DFT results

- CaMg2PBi [P3m1]: PET-OMat-S+D3(BJ) (machine-learned potential) lowest optical-branch frequency at the BZ center (negative for an imaginary mode) 102.3 cm⁻¹
- Sc2Sn2O7 [Fd-3m]: DFT (LDA) computed direct band gap 2.872 eV
- Mg4ZnO5 [I4/mmm]: MACE-MPA-0 (machine-learned potential) (remark: without LO-TO splitting) highest Γ-point phonon frequency 558 cm⁻¹
- RuO2 [Pa-3]: DFT-PBE density of states within about 0.4 eV of the Fermi energy 0.500 states/eV per atom
- La [I4/mmm]: DFT-PBEsol volume 33.8 Å³ per atom [observed: La (Fm-3m): volume 37.03 Å³/atom (diffraction)]
- GaAl3O6 [R-3], R-3 order with 50% unlike pairs: HSE06@PBE computed E_gap 6.37 eV [observed: GaAl3O6 (alloy, R-3c): band gap 7.88 eV (film, XPS energy-loss onset)]
- Au2PbP2 [Cmcm], under biaxial strain of -0.75% in the (010) plane: DFT-PBE volume 21.4 Å³ per atom [observed: unstrained Au2PbP2 (Cmcm): volume 20.64 Å³/atom (diffraction)]
- MnCoNi6 [P4/mmm], +1.6% equibiaxial strain in (001), other strain components zero: DFT-PBE density of states within about 0.2 eV of the Fermi energy 1.150 states/eV per atom, near-EF spin polarization -63.93 %, maximum local spin moment 3.249 μ_B
- BaMn2As2 [I4/mmm], ↑↓↑↓ spin stacking of (001) planes: AM05 (remark: doubtful: it includes the strain energy of another functional's geometry) total energy relative to the ferromagnetically initialized calculation 4.42 meV per Mn atom
- ZrVTi2Si4 [Pmmm]: DFT-PBEsol ΔEf -0.51 eV/atom
- YInAl2N4 [C2/m]: DFT-PBEsol B0 203 GPa
- Pb2SiC [Cm]: DFT (r2SCAN) volume 23.7 Å³ per atom
- Li2H6SeSO10 [P1], +1.6% biaxial strain in the (010) plane, other dimensions held: HSEsol computed direct band gap 6.022 eV
- BiTaO4 [P-4m2]: DFT-PBE mass density 9.840 g/cc, average distance from each atom to its closest neighbor 2.140 Å, a-axis lattice constant 3.611 Å, c lattice constant 5.874 Å, average Ta-site bond length (4 nearest neighbors) 2.006 Å [observed: BiTaO4 (phase not stated): density 9.149 g/cm³ (from XRD lattice parameters)]
- InGa3TeSe3 [P3m1]: r²SCAN+D4 computed E_gap 0.76 eV
- ZrSi2O6 [C222]: rigid-ion Morse (force field) volume 17.7 Å³ per atom
- CsPt2Se3 [R-3m], at 2 GPa: DFT-PBEsol volume 26.3 Å³ per atom
- TaNbN2 [P-6m2]: DFT-PBEsol ΔEf -1.37 eV/atom
- Pb2HfNbO6 [Fm-3m]: DFT (r2SCAN) volume 13.7 Å³ per atom
- bcc Bi: DFT (LDA) B0 62 GPa [observed: Bi (trigonal, R-3m): bulk modulus 32.5 GPa (single crystal, 300 K, Reuss value derived from single-crystal elastic constants)]
- L12 Fe3Al: DFT (r2SCAN) density of states within about 0.2 eV of the Fermi energy 0.387 states/eV per atom, mean Fermi velocity ⟨vF⟩ 3.651 10⁵ m/s, near-EF spin polarization -43.86 %, maximum local spin moment 2.535 μ_B [observed: Fe3Al (Fm-3m): ordered moment 2.2 μB (for Fe, Fe_I site with eight Fe neighbours, ordered compound)]
- L12 LaTl3: DFT-PBE ΔEf -0.34 eV/atom [observed: formation enthalpy -43.27 kcal/mol (AuCu3 type, 298 K, DTA)]
- IrNiGeSi [Pmn21]: DFT (LDA) mass density 10.76 g/cc, average distance from each atom to its closest neighbor 2.371 Å, a-axis lattice constant 3.492 Å, lattice parameter b 5.267 Å, c lattice constant 5.903 Å, average Ir-site bond length (10 nearest neighbors) 2.582 Å
- MgCd2ZnO4 [Pm], +1.2% biaxial strain in the (001) plane: DFT-PBEsol maximum distance from O to its first-shell neighbors 2.232 Å, out-of-plane strain normal to (001) -1.346 %